Calculated properties

At the r2SCAN level, carbon-site nitrogen (N_C) in LaMo2Si2C [P4/mmm] (12.5% N) shows a lattice constant a of 4.231 Å, a lattice constant c of 5.477 Å, a mean distance from the doped site to its 4 nearest neighbours of 2.123 Å and a change in volume per atom of -0.265 %.

According to PBEsol, a neutral vacancy on the sodium sublattice (V_Na) in NaZnSb [P4/nmm] (under -1.5% of biaxial strain in the (001) plane, 24-atom cell) has a mean outward shift of the defect site's first shell of neighbours of -0.037 Å and a largest shift of a host atom of 0.099 Å.

According to HSE06, bismuth-site titanium (Ti_Bi) in Ca2BiAsO6 [Cmc21] (1 in 4) has a substitution energy of -3.8 eV.

According to PBEsol, palladium-site platinum (Pt_Pd) (site 2 of 4) in Fe2Pd9Bi [P4/mmm] (1 in 18) has a substitution energy of -0.2 eV.

According to optPBE-vdW, Ru2BiO6 [P-31m] has a density of states within about 0.4 eV of the Fermi level of 0.786 states/eV per atom.

According to PBEsol, the (0 1 0) surface of Cu2HfS3 [P21/m] (7.3 Å film) has a surface energy of 0.6 J/m².

According to TM, yttrium-site lutetium (Lu_Y) (7-fold site) in Y4Ir2Pd [R-3m] (1 in 16) has a density of states within about 0.4 eV of the Fermi level of 0.517 states/eV per atom.

According to r2SCAN, the (0 1 0) surface of double perovskite Ca2AlNbO6 (5.4 Å film) has an electron affinity of 1.6 eV.

According to r²SCAN+SOC, the (1 0 0) surface of PdAg5 [Cmmm] (8.1 Å film) has a work function of 4.4 eV.

According to optPBE-vdW, a neutral aluminum antisite on the rhodium site (Al_Rh) (12-fold site) in Rh3Al [P4/mbm] (32-atom cell, Al-rich) (remark: doubtful: it includes the strain energy of another functional's geometry) has a formation energy of -1.4 eV.

According to WC, the (001) surface of FePd3Cu [Cmcm] (7.7 Å film) has a net magnetic moment of 0.8 μB per atom.

According to rSCAN, Co5Ni [Pm] has a density of states within about 0.4 eV of the Fermi level of 0.793 states/eV per atom, a spin polarisation near the Fermi level of -68.04 % and a largest spin moment on one atom of 1.940 μB.

According to rVV10, a nanosheet of UO2F2 [R-3m] (2 layers) has a hole mass (harmonic mean over directions) of 6.185 m_e.

According to HSEsol, the (1 1 0) surface of Pt2AgB [P21/m] (12.5 Å film) has a density of states within about 0.2 eV of the Fermi level of 0.230 states/eV per atom.

According to PBEsol, Ag5Ge2O6 [P-31m] has a density of states within about 0.4 eV of the Fermi level of 0.136 states/eV per atom.

At the PBEsol level, selenium-site antimony (Sb_Se) in TiSn3S6Se2 [R-3m] (1 in 4) shows a reflectance at 589 nm of 34.64 %, a refractive index at 589 nm of 3.042, an extinction coefficient at 589 nm of 1.510, a refractive index at 193 nm of 1.547 and an extinction coefficient at 193 nm of 2.202.

At the r2SCAN level, In4NPAs2 [Pmm2] shows a formation energy of -0.2 eV per atom.

At the HSE06 level, the (1 1 0) surface of BaWN3 [C2/m] (14.9 Å film) shows a surface energy of 0.6 J/m².

At the LDA level, the (1 0 0) surface of Pu2Pd2In [P4/mbm] (7.4 Å film) (remark: not the ground state) shows a density of states within about 0.2 eV of the Fermi level of 3.903 states/eV per atom, a spin polarisation near the Fermi level of 81.41 % and a largest spin moment on one atom of 5.063 μB.

At the r2SCAN level, Au substituting for Cu (4-fold site) in α-Cu3V2O8 [P-1] (1 in 6) shows a calculated widest gap near the Fermi level of 0.641 eV and a calculated gap between filled and empty levels of 0.000 eV. Measurements on undoped Cu3V2O8 (P-1) find a band gap of 2.18 eV (powder, diffuse reflectance).

According to PBEsol, Sn2NiF6 [P-3] has a calculated band gap of 1.3 eV.

At the PBEsol level, a neutral vacancy on the oxygen sublattice (V_O) (6-fold site) in Sr2NiTaO6 [I4/m] (40-atom cell, from the pure elements) (remark: doubtful) shows a formation energy of 2.7 eV.

At the PBEsol level, SnTeO5 [C2/c] shows a formation energy of -1.1 eV per atom.

At the HISS level, the (10-10) surface of RbKNaSb [P-3m1] (9.7 Å film) shows an electron affinity of 2.1 eV.

At the r²SCAN+D3(BJ) level, the (10-11) surface of alpha-quartz GeO2 [P3121] (10.3 Å film) shows an electron affinity of 6.4 eV.

At the PET-OMat-S (machine-learned potential) level, the (0 1 0) surface of LiCNS [Pnma] (5.4 Å film) shows a surface energy of 0.1 J/m².

According to LDA, Ruddlesden-Popper Rb3Cd2Cl7 has a formation energy of -1.8 eV per atom.

According to LDA, Rb2AgCrCl6 [R-3] has a largest spin moment on one atom of 2.828 μB.

According to r2SCAN, the (0 0 1) surface of Sc2InN3 [Cmcm] (4.5 Å film) has a surface energy of 1.1 J/m².

According to PBEsol, BaSrIrBiO6 [P1] has an energy of mixing from Ba2IrBiO6 and Sr2IrBiO6 in the P-1 structure of 7.583 meV/atom, a Poisson's ratio (Hill average) of 0.365, a longitudinal speed of sound in a polycrystal of 4.681 km/s, a transverse speed of sound in a polycrystal of 2.158 km/s and an elastic Debye temperature of 296.2 K.

According to r2SCAN, zinc-site beryllium (Be_Zn) (site 1 of 2) in 4H-ZnS (1 in 16) has a calculated widest gap near the Fermi level of 2.880 eV and a calculated gap between filled and empty levels of 2.880 eV. Measurements on undoped ZnS (4H, P63mc) find a band gap of 3.85 eV.

At the HLE17 level, Mg3Sn5O8 [Cmm2] shows a mean electron effective mass of 0.86 electron masses.